DFT (PBEsol) predicts that C3Ta2W (C2/m) (uniaxial strain ε = +1.2% along [010]) has a longest distance from Ta to its first shell of neighbours of 2.223 Å and a mean transverse strain of -0.329 %.

Experiment gives unstrained Ru (P63/mmc) a volume of 13.57 Å³/atom (diffraction). DFT (r2SCAN) gives hcp ruthenium ((10-10)-plane biaxial strain: +0.75%) a volume of 13.7 Å³ per atom.

RPBE+U gives ClMn2P (P3m1) (magnetic moments reversed on every other (11-20) plane) a magnetic moment of 0.00 μB per atom.

DFT (PBE) predicts that Hf2O6RbSc (Amm2) (7.5 GPa) has a hole mass (harmonic mean over directions) of 1.779 m_e.